First-principles data

In the lab, IrSi (Pnma) shows a work function of 5.08 eV (photoemission in UHV).
Task: estimate the optB88-vdW//rev-vdW-DF2 result for the (201) facet of iridium monosilicide (space group No. 62) (outer planes as cut: Si/Si/Ir/IrSi at depths of 0.0/0.4/0.7/0.9 Å, axes: 5.6 × 3.3 × 6.3 Å) (remark: not checked against measurements).
Answer: work function 4.93 eV

Task: estimate the B3LYP-D4/C-PCM with no outer waters result for aqueous [FeF3(H2O)2]⁻ (trigonal bipyramidal, quintet).
Answer: shortest bond length from Fe to F 1.935 Å, longest bond length from Fe to F 2.015 Å and bond length from Fe to water 2.285 Å

Q: What does binary-encounter-Bethe (BEB) theory on Hartree-Fock orbitals with an ωB97M-V threshold give for gaseous SiF3(NHMe) (name: trifluoro(methylamino)silane) (remark: not checked against measurements)?
A: The peak total electron-impact ionization cross section is 9.40 Å² and the electron energy at the peak of the ionization cross section is 100 eV.

Task: estimate the optB88-vdW//rev-vdW-DF2 result for the dissociation of adsorbed O<sub>3</sub> into adsorbed O<sub>2</sub> and O on O-precovered Rh(111) (9.9 O atoms per nm²) (A = 1.01 nm²) (remark: the same calculation in rev-vdW-DF2 missed its lab check on clean surfaces' barriers; the saddle has no imaginary mode on a rigid slab; the layer rearranges into a higher form than its reference, and a lower one may exist; the search may have missed a lower arrangement of the layer).
Answer: energy of the transition state relative to the gas-phase reactant -1.12 eV

Q: What does r²SCAN with HSE06 band edges give for a substitutional Cr impurity at the Si site in 4H-silicon carbide (lattice site of multiplicity 2 and Wyckoff letter b, bonded to 4 C, bond lengths averaging 1.89 Å) (remark: a charge may not be stable; this method missed its lab check)?
A: The highest stable charge is 2 e.

Q: What does r²SCAN+rVV10 give for GaN (wurtzite), Y content 25% of cation sites (0 GPa, one Ga<sub>36</sub>Y<sub>12</sub>N<sub>48</sub> quasirandom supercell, lowest of the unconstrained ferroelectric switching paths found, 48 formula units) (remark: not checked against measurements)?
A: The switching barrier is 87.0 meV per formula unit.

Q: What does r²SCAN-D4//ωB97X-D3(BJ) give for the dissociative attachment process e + MoO<sub>2</sub>S → S⁻ + MoO<sub>2</sub> in the gas phase (remark: not checked against measurements)?
A: The thermochemical threshold energy at 0 K is 2.25 eV.

Task: estimate the rev-vdW-DF2//r²SCAN+rVV10 result for the reaction O(surface) + F2(g) → 2 F(surface) + 1/2 O2(g) on rearranged fluorinated m-HfO<sub>2</sub>(-111) with surface F, after 1.5 O/nm² are each replaced by 2 F (cell area 1.31 nm²) (remark: not checked against measurements; a rebuilt layer, which a real surface needn't reach).
Answer: mean reaction energy (from zero up to this coverage) -4.17 eV

Task: estimate the G0W0@r²SCAN + r²SCAN relaxation energies result for a substitutional Sb impurity at the Al site in InAl<sub>7</sub>N<sub>8</sub> (space group No. 8) (ordered alloy, Wyckoff position 2a, coordinated by 4 N at an average distance of 1.91 Å) (remark: the host's gap may be too narrow; not converged with the cell's size; not checked against measurements).
Answer: transition level above valence band (+2/+1) 2.94 eV and transition level above valence band (+1/0) 3.02 eV

Q: What does RPBE give for an N DB with two Si back bonds and one Ga back bond near the Si<sub>3</sub>N<sub>4</sub>/Al<sub>0.25</sub>Ga<sub>0.75</sub>N interfaces on the polar faces (1.1 Å into the amorphous Si3N4 from interface 1, the metal face, (0001), of Al0.25Ga0.75N against Si3N4, total charge 0, reaction: N-H + H′2 → N-H′ + HH′) (remark: one path at one site in one model; an end point may not be fully relaxed; not checked against measurements)?
A: The energy of the final state relative to the neutral passivated site alone and H2 in the gas is 2.08 eV.

Q: What does RPBE ΔSCF on r²SCAN+rVV10 geometries give for a Mo atom (bonded to 2 O and 2 Cl, and to O of the surface) of intact adsorbed MoO2Cl2 on Ir(111)-(2×2) with 0.25 ML of O in fcc sites (0.98 nm⁻² coverage) (remark: not checked against measurements; a bond of the surface opens; less sure for a transition metal in a compound)?
A: The core-level Mo 3d5/2 binding-energy shift (relative to Mo bonded to 2 O and 2 Cl in gaseous MoO2Cl2, after adding the adsorbate-free surface's work function) is -3.68 eV.

Task: estimate the r2SCAN result for an O atom (bonded to 2 In and 1 Zn; 3.10 Å from the defect) at interstitial H (charge +1; as a hydroxyl; nearest metals Ga at 2.4 Å, In at 2.5 Å, Ga at 2.7 Å, Ga at 2.8 Å and In at 3.2 Å) in amorphous phase of In-Ga-Zn-O with 2:2:1 cation stoichiometry (remark: such values missed their lab check; a learned potential made the glass).
Answer: quadrupole coupling C_Q of ¹⁷O 5.60 MHz and field-gradient asymmetry η 0.23